DFT results

DD-PBE0 gives ZrSnO4 (I41/amd) a computed energy band gap of 4.88 eV.
HSE06+D3(BJ) predicts that vanadium(IV) selenide (VSe<sub>2</sub>) (No. 186) has a computed energy band gap of 0.00 eV.
HSE06 gives Mg<sub>2</sub>CdO<sub>3</sub> (No. 131) a computed energy band gap of 2.88 eV.
r2SCAN+D3(BJ) gives CsRbYInO<sub>4</sub> (No. 10) a computed energy band gap of 3.27 eV.
r2SCAN gives InGa<sub>2</sub>AlP<sub>4</sub> (No. 160) a computed energy band gap of 1.44 eV.
r2SCAN+D3(BJ)-ATM+SOC predicts that Fr<sub>2</sub>Se<sub>2</sub>S (No. 36) has a computed energy band gap of 1.20 eV.
ωB97X gives zinc fluorozirconate (ZnZrF<sub>6</sub>) (No. 148) (uniaxially strained by -0.8% along [0001]) a computed energy band gap of 13.58 eV.
PBEsol predicts that orthorhombic caesium lead bromide (uniaxially strained by +0.8% along [001]) has a computed energy band gap of 2.77 eV.
As measured, Rb (Im-3m) has a band gap of 0 eV (a metal, no gap). BEEF-vdW gives elemental rubidium (Rb) (No. 70) a computed energy band gap of 0.00 eV.
PBEsol gives RbCu3O2 (P-3m1) a computed energy band gap of 1.34 eV.
M06-2X predicts that LiBiSSe (No. 160) has a computed energy band gap of 4.32 eV.
HSE06 predicts that Mn5Al2 (R-3m) has a computed energy band gap of 0.00 eV.
ωB97X predicts that Cs2MgI4 (I4/mmm) has a computed energy band gap of 8.02 eV.
HSEsol predicts that Cu<sub>2</sub>ZnSnSeTe<sub>3</sub> (No. 8) ((001) biaxial strain, ε = +3%) (remark: doubtful) has a computed energy band gap of 0.41 eV.
HSE06 predicts that ordered SnS<sub>1.75</sub>Se<sub>0.25</sub> (No. 160) (under 6 GPa pressure) has a computed energy band gap of 1.56 eV.
In the lab, unstrained MgGeO3 (Pbca) shows an optical gap of 5.68 eV (polycrystal, 295 K, diffuse reflectance). ωB97X predicts that ilmenite-type magnesium metagermanate (No. 148) (uniaxially strained by +0.5% along [0001]) has a computed energy band gap of 11.09 eV.
HSE06 gives MnHgSeTe (No. 8) a computed energy band gap of 0.63 eV.
CAM-B3LYP gives Rb2LaBiS4 (P2/m) a computed energy band gap of 5.12 eV.
r2SCAN+SOC predicts that Sn<sub>6</sub>Se<sub>2</sub>Te<sub>3</sub>S (No. 5) (remark: doubtful: so small a gap may close between the k-points) has a computed energy band gap of 0.03 eV.
HISS gives Ge<sub>2</sub>ZrTiO<sub>8</sub> (No. 44) a computed energy band gap of 4.32 eV.
M05-2X predicts that Sc3AlN4 (Cmmm) has a computed energy band gap of 4.17 eV.
HSEsol+SOC gives GaPSe<sub>4</sub> (No. 112) (under 1.5 GPa pressure) a computed energy band gap of 2.15 eV.
Measurements on BaSi2 (orthorhombic) find a band gap of 1.3 eV (polycrystal, resistivity vs temperature). M06-SX predicts that barium silicide (BaSi<sub>2</sub>) (No. 191) has a computed energy band gap of 0.00 eV.
HSE06 gives Cs3H2F (Immm) (+1.5% biaxial strain in the (001) plane, other dimensions held) a computed energy band gap of 3.76 eV.
HSE06 predicts that HfNbC (No. 160) (cell parameters taken from TiNbC) has a computed energy band gap of 0.00 eV.
When unstrained ZnGeN2 (Pna21) is measured, the band gap is 3.4 eV (photoluminescence). r2SCAN predicts that zinc germanium dinitride (ZnGeN<sub>2</sub>) (No. 166) (+2% biaxial strain in (10-10), no Poisson relaxation) has a computed energy band gap of 1.08 eV.
Experiment gives unstrained Zr2CS (211 MAX phase, hexagonal, P63/mmc) a band gap of 0 eV (metallic, no gap). LDA predicts that zirconium sulfocarbide MAX phase (+3% biaxial strain in (10-10), no Poisson relaxation) has a computed energy band gap of 0.00 eV.
HSE06 gives In<sub>4</sub>GeS<sub>3</sub> (No. 139) (uniaxially strained by -1% along [100]) a computed energy band gap of 0.00 eV.
r2SCAN+D4 predicts that RbMgAgTe<sub>2</sub> (No. 119) has a computed energy band gap of 2.07 eV.
r2SCAN+rVV10 predicts that Cd<sub>2</sub>MnI<sub>5</sub>Cl (No. 8) (uniaxially strained by +3% along [100]) has a computed energy band gap of 2.16 eV.
HSE06 predicts that Cu<sub>2</sub>ZnSiS<sub>2</sub>Se<sub>2</sub> (No. 42) has a computed energy band gap of 1.99 eV.
LAK gives Zr2MoWGe4Si4 (C222) a computed energy band gap of 0.00 eV.